Computed values

Calculations on In3Ga2B2Bi7 in R3m, No. 160 with PET-OMAD-S (machine-learned potential) yield a stiffness matrix element C44 of 14.55 GPa, a Hill-averaged Poisson ratio of 0.348, an aggregate compressional wave velocity V_P of 2.845 km/s, a transverse acoustic velocity v_T in polycrystalline form of 1.374 km/s and an elastic Debye temperature θ_D of 146.9 K.
With r²SCAN, we obtain for Cu2TiMg in Fm-3m, No. 225 a stiffness matrix element C44 of 85.72 GPa, a Hill-averaged Poisson ratio of 0.279, an aggregate compressional wave velocity V_P of 5.783 km/s, a transverse acoustic velocity v_T in polycrystalline form of 3.201 km/s and an elastic Debye temperature θ_D of 436.6 K.
With GGA-PBEsol, we obtain for AgCaSb in P63mc, No. 186 a stiffness matrix element C44 of 37.83 GPa, a Hill-averaged Poisson ratio of 0.267, an aggregate compressional wave velocity V_P of 4.045 km/s, a transverse acoustic velocity v_T in polycrystalline form of 2.282 km/s and an elastic Debye temperature θ_D of 262.0 K.
With GGA-PBEsol, we obtain for indium arsenide in P42/mnm, No. 136 a stiffness matrix element C44 of 18.76 GPa, a Hill-averaged Poisson ratio of 0.337, an empirical-model Hv of 2.799 GPa, an aggregate compressional wave velocity V_P of 3.781 km/s, a transverse acoustic velocity v_T in polycrystalline form of 1.874 km/s and an elastic Debye temperature θ_D of 201.9 K. Experimentally, InAs (F-43m) has a Poisson's ratio of 0.282 (isotropic average of measured elastic constants), a longitudinal speed of sound of 4.2 km/s and a transverse speed of sound of 2.35 km/s. Experimentally, InAs (sphalerite, F-43m) has a Debye temperature of 249 K (0 K). Experimentally, InAs (zinc blende, F-43m) has a microindentation hardness of 330 kgf/mm² (20 g load, PMT-3 microhardness tester).
With PET-MAD-S 1.6 (machine-learned potential), we obtain for Zn3Hg3S4Se2 in P3m1, No. 156 a stiffness matrix element C44 of 16.84 GPa, a Hill-averaged Poisson ratio of 0.348, an aggregate compressional wave velocity V_P of 3.688 km/s, a transverse acoustic velocity v_T in polycrystalline form of 1.781 km/s and an elastic Debye temperature θ_D of 207.1 K.
With MACE-MPA-0 (machine-learned potential), we obtain for GaIrLa2Sb in P4/mmm, No. 123 a stiffness matrix element C44 of 15.72 GPa, a Hill-averaged Poisson ratio of 0.321, an aggregate compressional wave velocity V_P of 3.696 km/s, a transverse acoustic velocity v_T in polycrystalline form of 1.897 km/s and an elastic Debye temperature θ_D of 204.1 K.
With PET-OMAD-S (machine-learned potential), we obtain for NiLaSiN in P4/nmm, No. 129 a stiffness matrix element C44 of 1.91 GPa, a Hill-averaged Poisson ratio of 0.435, an aggregate compressional wave velocity V_P of 4.769 km/s, a transverse acoustic velocity v_T in polycrystalline form of 1.621 km/s and an elastic Debye temperature θ_D of 222.2 K.
Calculations on Al6GaSb4As3 in R3m, No. 160 with SevenNet-0 (machine-learned potential) yield a stiffness matrix element C44 of 18.52 GPa, a Hill-averaged Poisson ratio of 0.326, an empirical-model Hv of 3.139 GPa, an aggregate compressional wave velocity V_P of 4.416 km/s, a transverse acoustic velocity v_T in polycrystalline form of 2.246 km/s and an elastic Debye temperature θ_D of 249.3 K.
Calculations on AlGaSe3 in R32, No. 155 with GGA-PBEsol yield a stiffness matrix element C44 of 24.04 GPa, a Hill-averaged Poisson ratio of 0.322, an aggregate compressional wave velocity V_P of 4.716 km/s, a transverse acoustic velocity v_T in polycrystalline form of 2.415 km/s and an elastic Debye temperature θ_D of 292.7 K.
With PET-OMAD-S (machine-learned potential), we obtain for Mg2CuAlSe4 in I-42m a stiffness matrix element C44 of 24.17 GPa, a Hill-averaged Poisson ratio of 0.345, an aggregate compressional wave velocity V_P of 4.513 km/s, a transverse acoustic velocity v_T in polycrystalline form of 2.197 km/s and an elastic Debye temperature θ_D of 256.1 K.
With GGA-PBEsol, we obtain for ZnCu2Hf in Fm-3m, No. 225 a stiffness matrix element C44 of 74.14 GPa, a Hill-averaged Poisson ratio of 0.354, an aggregate compressional wave velocity V_P of 4.374 km/s, a transverse acoustic velocity v_T in polycrystalline form of 2.081 km/s and an elastic Debye temperature θ_D of 288.6 K.
Calculations on CuAgHf in P4/nmm, No. 129 with PET-OMat-S (machine-learned potential) yield a stiffness matrix element C44 of 38.89 GPa and a Hill-averaged Poisson ratio of 0.420.